Calculated properties

We ran DFT (r2SCAN) on ZrGeO4 in P-4m2 (remark: doubtful) and found that its directionally averaged hole effective mass (harmonic mean) is 1.576 mₑ.

When ordered CsSnBr1.5I1.5 in Cmmm is calculated with DFT-PBE (remark: doubtful: the gap is so narrow that the bands may be crossed or inverted), the calculated smallest valence-to-conduction band gap at the same k-point is 0.126 eV. In experiments on CsSnBr1.5I1.5 (alloy, Pm-3m), the band gap is 1.56 eV (diffuse reflectance).

When tetragonal perovskite PbTiO3 ((110)-plane biaxial strain: +2%) is calculated with DFT-PBEsol, the calculated band gap is 1.66 eV.

We ran DFT-PBE on double perovskite LiLa2RuO6 ((010)-plane biaxial strain: -0.75%) and found that its directionally averaged hole effective mass (harmonic mean) is 2.228 mₑ, its maximum local spin moment is 1.474 Bohr magnetons, its strain-induced change in total energy is 0.779 meV atom⁻¹ and its avg. in-plane stress (+ = tension) is -1.253 GPa. When unstrained LiLa2RuO6 (P21/c) is measured, the ordered moment is 2.2 μB (for Ru, give or take 0.2, by neutron diffraction).

When MgZn2Se3 in P3m1 is calculated with DFT-PBE, the C13 is 31.44 GPa, the C33 is 97.79 GPa and the C44 is 17.52 GPa.

When MnS in R-3m (+1.5% biaxial strain in the (10-10) plane) is calculated with DFT-PBEsol, the net magnetization is 0.00 μB/atom.

When SnSi5Ge6 in C2 is calculated with PET-OMAD-S (machine-learned potential), the min. optical phonon freq. at Γ (imag. as negative) is 62.17 cm^-1.

When GaAlO3 in P21 (+0.75% uniaxial strain parallel to [100]) is calculated with DFT-PBE (remark: doubtful), the directionally averaged hole effective mass (harmonic mean) is 4.029 mₑ.

When Gd2Pt2In in Pbam is calculated with PBE+U, the net magnetization is 2.88 μB/atom.

We ran SevenNet-0 (machine-learned potential) on Fe3NiB4 in Pm and found that its formation energy per atom is -0.39 eV per atom.

When Bi3AlO6 in R3 is calculated with SevenNet-0 (machine-learned potential), the B_0 is 83 GPa.

We ran DFT-PBEsol on NaLaTi2O6 in P4/mmm (-1.6% uniaxial strain parallel to [110]) and found that its calculated smallest valence-to-conduction band gap at the same k-point is 2.084 eV.